Calculated properties

Task: estimate the r2SCAN+U+rVV10 result for RbLiCuBr4 [P-1].
Answer: mean atomic volume 29.0 Å³ per atom

Q: What does r2SCAN meta-GGA give for ordered TiIn0.75Al0.25 [P4/mmm]?
A: The mean atomic volume is 18.4 Å³ per atom.

Task: estimate the r2SCAN+rVV10 result for PaTe3 [P21/m].
Answer: mean atomic volume 32.5 Å³ per atom

Q: What does r2SCAN+U+rVV10 give for Mn2AtBr3 [P-3m1]?
A: The mean atomic volume is 29.8 Å³ per atom.

Q: What does r2SCAN meta-GGA give for ordered SrMg0.25Zn0.75 [P4/mmm]?
A: The mean atomic volume is 31.1 Å³ per atom.

Task: estimate the r2SCAN meta-GGA result for SrCoN [Pnma].
Answer: mean atomic volume 18.3 Å³ per atom

Task: estimate the r2SCAN meta-GGA result for TaMnNi6 [P4/mmm].
Answer: mean atomic volume 11.6 Å³ per atom

Task: estimate the r2SCAN meta-GGA result for LiMn5CoP4 [Amm2].
Answer: mean atomic volume 12.4 Å³ per atom

Q: What does r2SCAN+rVV10 give for La4AsP2O [Cmcm]?
A: The mean atomic volume is 26.5 Å³ per atom.

Q: What does r2SCAN meta-GGA give for Nb3Mo3Al2 [R32]?
A: The mean atomic volume is 16.2 Å³ per atom.

Q: What does r2SCAN+U give for Mg2MnVO6 [P1]?
A: The mean atomic volume is 9.9 Å³ per atom.

Q: What does r2SCAN+rVV10 give for NaNpTeSe [R3m]?
A: The mean atomic volume is 29.6 Å³ per atom.

Task: estimate the r2SCAN+rVV10 result for Ag3TaS4 [P-43m].
Answer: mean atomic volume 27.2 Å³ per atom

Task: estimate the r2SCAN+rVV10 result for Li2AgPaCl8 [P-1].
Answer: mean atomic volume 25.8 Å³ per atom

Task: estimate the r2SCAN meta-GGA result for CeAuGe [P63mc].
Answer: mean atomic volume 23.2 Å³ per atom
Experiment gives it a volume of 22.79 Å³/atom (diffraction).

Q: What does r2SCAN meta-GGA give for BaGeIrO6 [P312]?
A: The mean atomic volume is 14.6 Å³ per atom.

Task: estimate the r2SCAN meta-GGA result for La8RuIn2 [C2/m].
Answer: mean atomic volume 31.7 Å³ per atom

Task: estimate the r2SCAN+rVV10 result for C6H12O2N2 [P-1].
Answer: mean atomic volume 7.5 Å³ per atom
When it is measured, the volume is 8.27 Å³/atom (273 K, diffraction).

Task: estimate the r2SCAN meta-GGA result for Sc2C (discandium carbide) [P-31m].
Answer: mean atomic volume 16.8 Å³ per atom

Q: What does r2SCAN meta-GGA give for PdGa6Ge2 [P-62m]?
A: The mean atomic volume is 17.7 Å³ per atom.

Task: estimate the r2SCAN meta-GGA result for Ca10(CO3)(PO4)6 [P1].
Answer: mean atomic volume 12.3 Å³ per atom

Task: estimate the r2SCAN meta-GGA result for LaZnGa2 [Pnma].
Answer: mean atomic volume 21.3 Å³ per atom

Task: estimate the r2SCAN+U+rVV10 result for MgMnIn2Br6 [P-1].
Answer: mean atomic volume 28.7 Å³ per atom

Task: estimate the r2SCAN meta-GGA result for SrCa2MgNi [P4/mmm].
Answer: mean atomic volume 31.6 Å³ per atom